First-principles data

At the BLYP level, monoclinic CaZn5O6 (space group Cm, no. 8) (remark: doubtful) shows a hole mass (harmonic mean over directions) of 0.768 m_e.
At the r2SCAN level, orthorhombic KScHf2O6 (space group Amm2, no. 38) (P = 10 GPa) (remark: doubtful) shows a mean electron effective mass of 3.14 m_e.
According to PBEsol, monoclinic SiGe5N8 (space group Pm, no. 6) (strained +0.75% in shear between [010] and [001]) has a mean electron effective mass of 0.29 m_e.
In experiments on unstrained SrTiO3 (Pm-3m), the volume is 11.91 Å³/atom (diffraction). According to PBEsol, tetragonal strontium titanate (space group P4/mbm, no. 127) (under biaxial strain of +0.8% in the (110) plane) has a volume of 12 Å³/atom.
At the SevenNet-0 (machine-learned potential) level, monoclinic La2YLuO6 (space group Pm, no. 6) shows a formation energy of -3.5 eV/atom.
According to PBEsol, rhombohedral magnesium hafnate (space group R32, no. 155) has a theoretical smallest direct gap of 4.696 eV.
As measured, CdS (P63mc) at ambient pressure has a volume of 25.12 Å³/atom (diffraction). At the PBE level, wurtzite cadmium sulfide (space group P6_3mc, no. 186) (P = 3 GPa) shows a volume of 25 Å³/atom.
Experimentally, MoN (P63mc) has a = 5.725, c = 5.608 Å (hexagonal, N superlattice). Experimentally, MoN (hexagonal) has a density of 9.18 g/cm³ (theoretical density). At the PBEsol level, δ3-molybdenum mononitride shows a lattice constant a of 5.680 Å, a lattice constant c of 5.616 Å, a density of 9.310 g/cm³ and a mean distance to the nearest neighbour of 2.130 Å.
According to PW91, GaAlInP3 (space group P3m1) (P3m1 order with 50% unlike pairs) (remark: doubtful: it includes the strain energy of another functional's geometry) has a formation energy of -0.4 eV/atom.
According to r2SCAN, rhombohedral Zr5C2N3 (space group R-3m, no. 166) (under biaxial strain of -3% in the (0001) plane) has a strain normal to the (0001) plane of 1.917 %.
According to r²SCAN+rVV10, Al4C2Si (space group R3m) has a theoretical band gap of 0.0 eV.
According to optB88-vdW, zinc-blende SiGe has a volume of 22 Å³/atom.